First-principles data

1. KIn4 in I4/mmm, (100) surface: r2SCAN work function Φ 3.52 eV
2. V2Fe3Co4Pd9 in P4/mmm: r2SCAN volume per atom 13.3 Å3/atom
3. Cu1 Na3 Te2 in Ibam, orthorhombic: r2SCAN high-frequency dielectric constant ε_∞ (r2SCAN) 5.51
4. Bi1 Li3 O6 Zn2 in C2/m, monoclinic, neutral v_O, O-rich: r2SCAN ΔE_f 2.05 eV
5. Sc3Al5O12 in Ia-3d: r2SCAN shear modulus 112 GPa, tensile modulus 282 GPa
6. Sc5Nb6N12 in R-3m, (0001) surface: r2SCAN surface formation energy 1.13 J m-2
7. O6 Sr2 Ti1 V1 in I4/mmm, tetragonal: r²SCAN+U maximum on-site magnetic moment 0.75 μB, μ_0M 0.00 T, lowest energy among non-FM spin configurations, referenced to FM -18 meV per magnetic atom
8. Rb4P3 in Cmcm: r²SCAN+rVV10 shear modulus 11 GPa, tensile modulus 27 GPa
9. Be7 C2 N2 in P4̄m2, tetragonal, neutral v_N: r2SCAN M_tot(with vacancy) − M_tot(pristine) 0.00 μB
10. BaEr2Se4 in Pnma: r²SCAN+rVV10 (remark: 4f moments left out) net spin moment 0.00 μB per atom
11. Cd1 H6 N2 O6 P2 in P3, trigonal: HSE06 theoretical smallest valence-to-conduction band separation at the same k-point 6.33 eV
12. Ac2NF in R-3m: r2SCAN net spin moment 0.00 μB per atom
13. As31 Ga1 Ge8 Si8 Zn16 in P1, triclinic: r²SCANh crystallographic density D_x 5.02 g/cc
14. N4 Sc5 in R3̄m, rhombohedral, (0001) surface: r2SCAN work function Φ 4.75 eV
15. Co2 Pa1 Si2 in I4/mmm, tetragonal: r2SCAN average energy of a set of vacancies 2.64 eV
16. In6 K2 Na1 Sc9 Se18 in Cmcm, orthorhombic: r²SCAN+rVV10 crystallographic density D_x 4.84 g/cc, decomposition energy (negative if stable) 30 meV/atom, atomization energy per atom 4.46 eV atom⁻¹
17. As2 Ba1 Fe2 in I4/mmm, tetragonal: r2SCAN shear modulus 36 GPa, tensile modulus 90 GPa
18. S1 Se1 Si2 Te2 in C2, monoclinic: r²SCAN+rVV10 shear modulus 14 GPa, tensile modulus 35 GPa
19. Mg1 O4 Zn3 in R3m, rhombohedral: r²SCAN+rVV10 theoretical E_gap 1.54 eV; vs experimental value: Mg0.25Zn0.75O (alloy, wurtzite, P63mc): band gap = 3.8 eV (film, 300 K, optical absorption)
20. Mo3 N12 Na1 Si6 in P6̄2m, hexagonal: r²SCAN+rVV10 crystallographic density D_x 4.42 g/cc, decomposition energy (negative if stable) 65 meV/atom, atomization energy per atom 5.88 eV atom⁻¹, density of states at the Fermi level 0.22 per eV per atom
21. CdZn3As4O14 in P21: r2SCAN theoretical smallest valence-to-conduction band separation at the same k-point 2.96 eV
22. As1 Co4 Ge3 in Pm, monoclinic: r2SCAN bulk modulus K 158 GPa
23. Cd1 Hg4 S5 in R3m, rhombohedral: HSE06+D3 ΔE_f -0.34 eV atom⁻¹
24. Ba2 Mg1 Te3 in Pnma, orthorhombic: r²SCAN+rVV10 volume per atom 37.2 Å3/atom